DFT results

Calculations on SrAg3Ga2 (space group P6/mmm) (on the lattice of SrPt3Ga2) with r2SCAN meta-GGA yield an average DOS within approximately ±0.2 eV of the Fermi level of 0.500 states/eV per atom, a Drude plasma energy ħω_p averaged over directions of 5.859 eV, an intraband plasma frequency ω_p (E ∥ c) of 7.456 eV, a ⟨ρλ⟩ (orientational average) of 12.25 10⁻¹⁶ Ω m², a ρλ figure of merit for basal-plane transport of 14.07 10⁻¹⁶ Ω m² and a c-axis resistivity scaling figure of merit (ρ_0λ) of 9.733 10⁻¹⁶ Ω m².

With DFT (PBEsol), we obtain for PbGe4C (space group I-4m2) (at 3 GPa) (remark: without LO-TO splitting) a highest Γ-point phonon frequency of 462 cm⁻¹.

Calculations on tetragonal Ag₂WSe₄ (space group I-42m) with BEEF-vdW (remark: doubtful: it relaxed to a cell whose proportions differ from the given one's by over 8%) yield a theoretical band-gap energy of 1.02 eV.

With rev-vdW-DF2, we obtain for ZnGeS2 (space group P3m1) an elastic tensor component C13 of 33.63 GPa, an elastic tensor component C33 of 80.88 GPa, an elastic tensor component C44 of 26.78 GPa and a Poisson's ratio (Hill) of 0.283.

Calculations on monoclinic Pt₂Ag₅ (space group C2/m) with r²SCAN+rVV10 yield an average DOS within approximately ±0.2 eV of the Fermi level of 0.296 states/eV per atom.

With WC, we obtain for ScZrS (space group P4/nmm) (remark: doubtful: it includes the strain energy of another functional's geometry) an E_f of -1.31 eV/atom.

With DFT (PBEsol), we obtain for tetragonal ScTiPd₂ (space group P4/mmm) an average volume per atom of 16.4 Å3/atom.

With HSEsol, we obtain for Ca2Y2AgAuTe6 (space group Amm2) (+2% biaxial strain in the (001) plane, other dimensions held) a theoretical band-gap energy of 1.37 eV.

With PET-OMAD-S (machine-learned potential), we obtain for Al2CO (space group I-42d) (+2% uniaxial strain along [100]) an energy difference ΔE with respect to the unstrained lattice of 1.352 meV atom⁻¹ and a tension-positive uniaxial stress of 1.958 GPa.

Calculations on cubic TiTaMnNi (space group F-43m) with PET-MAD-S 1.6 (machine-learned potential) yield an average volume per atom of 13.7 Å3/atom.

With r2SCAN meta-GGA, we obtain for wurtzite GaP (space group P63mc) an a-axis length of 3.842 Å, a c-axis length of 6.337 Å, a ρ of 4.128 g cm⁻³, a mean nearest-neighbour (NN) spacing of 2.358 Å, a min. Ga–1NN distance of 2.358 Å and a longest Ga–neighbour distance in the first coordination sphere of 2.369 Å. Experiment gives GaP (F-43m) a density of 4.1297 g/cm³ (single crystal, 300 K). Experiment gives GaP (P63mc) a = 3.839, c = 6.34 Å (nanostructure, powder X-ray diffraction).

Calculations on tetragonal Ba₂CdTe₂F₂ (space group P-4m2) (at the lattice parameters of Ba₂ZnTe₂F₂) with r2SCAN meta-GGA (remark: without LO-TO splitting) yield a highest Γ-point phonon frequency of 270 cm⁻¹.

Calculations on orthorhombic BaO₃ (space group Aea2) with r2SCAN meta-GGA yield a harmonic mean of the directional hole effective masses of 2.427 m_e.

With r2SCAN meta-GGA, we obtain for orthorhombic LaCo₂Ga₅ (space group Immm) an average DOS within approximately ±0.4 eV of the Fermi level of 0.530 states/eV per atom.

Calculations on SrGaTlS4 (space group P4/nbm) with r2SCAN meta-GGA yield an effective mass of electrons of 0.34 m_e.

Calculations on orthorhombic BeZn₄S₄Se (space group Imm2) with optB86b-vdW+U yield a theoretical minimum direct band gap of 2.377 eV.